We ran r²SCAN+D3(BJ)-ATM on TiTaSe (titanium tantalum selenide) (P4/nmm) and found that its volume per atom is 18.4 Å³/atom.

We ran DFT-LDA on SrSnSe2 (strontium tin selenide) (R-3m) (remark: without LO-TO splitting) and found that its highest-frequency Γ mode without LO–TO splitting is 153 cm⁻¹.

We ran DFT-LDA on intermetallic SrLaYAg (P4mm) and found that its enthalpy of formation is -0.11 eV per atom.

We ran PBEsol+SOC on Y6TeO12 (R-3) and found that its calculated band-gap energy is 2.88 eV.

We ran PET-OMat-S+D3(BJ) (machine-learned potential) on RbKSb2S4 (C2) (+1.6% biaxial strain in the (001) plane) (remark: without LO-TO splitting) and found that its highest-frequency Γ mode without LO–TO splitting is 328 cm⁻¹.

Experimentally, CoSi2 (Fm-3m) at ambient pressure has a volume of 12.87 Å³/atom (diffraction). We ran DFT (PBEsol) on CoSi2 (cobalt silicide) (I4/mcm) (at 4.5 GPa) and found that its volume per atom is 11.6 Å³/atom.

When Sr2CuAgP2 (strontium copper silver phosphide) (P-6m2) is calculated with hybrid DFT (HSE06), the electron effective mass m* is 0.70 m_e.

We ran TASK on ordered In0.5Al0.5Sb (R3m) (+1.5% biaxial strain in the (0001) plane, other dimensions held) and found that its calculated band-gap energy is 1.21 eV.

We ran DFT-LDA on BaSr2Zn3O6 (C2) (at 1.5 GPa) and found that its calculated minimum direct band gap is 2.240 eV.

We ran DFT (PBEsol) on Mo2Nb2CN3 (Pmm2) (remark: without LO-TO splitting) and found that its highest-frequency Γ mode without LO–TO splitting is 653 cm⁻¹.

When Co2Si (cobalt silicide) (Fm-3m) (on the lattice of Ir2Si) is calculated with TM, the density of states within about 0.2 eV of the Fermi energy is 1.609 states/eV per atom, the mean Fermi speed is 2.296 10⁵ m/s, the spin polarization around the Fermi energy is -74.30 % and the maximum atom-resolved spin moment is 0.700 Bohr magnetons.

We ran DFT (r2SCAN) on B2 RhAl (-2% biaxial strain in the (111) plane) (remark: without LO-TO splitting) and found that its highest-frequency Γ mode without LO–TO splitting is 322 cm⁻¹.